- C4H20I8N2O4Sb2 (P21/c): r²SCAN+rVV10 mean atomic volume 16.2 Å³/atom [lab value: volume 16.30 Å³/atom (85 K, diffraction)]
- Ba2NiPoO6 (C2/m): r²SCAN+U energy above hull (E$_{hull}$) 16 meV atom⁻¹, ρ$_{calc}$ 7.16 g/cm³, DFT+SOC formation energy -1.894 eV atom⁻¹
- Pd$_2$NiAs$_2$ (Ibam): r²SCAN PDOS(E$_F$) of nickel 3d orbitals per eV per atom of Ni 0.44, PDOS(E$_F$) of palladium 4d orbitals per eV per atom of Pd 0.24, PDOS(E$_F$) of arsenic 4s orbitals per eV per atom of As 0.033, PDOS(E$_F$) of arsenic 4p orbitals per eV per atom of As 0.41
- Be$_2$NaCs$_3$F$_8$ (P-3m1): r²SCAN shortest Be–F bond length 1.53 Å, shortest Na–F bond length 2.35 Å, shortest Cs–F bond length 2.92 Å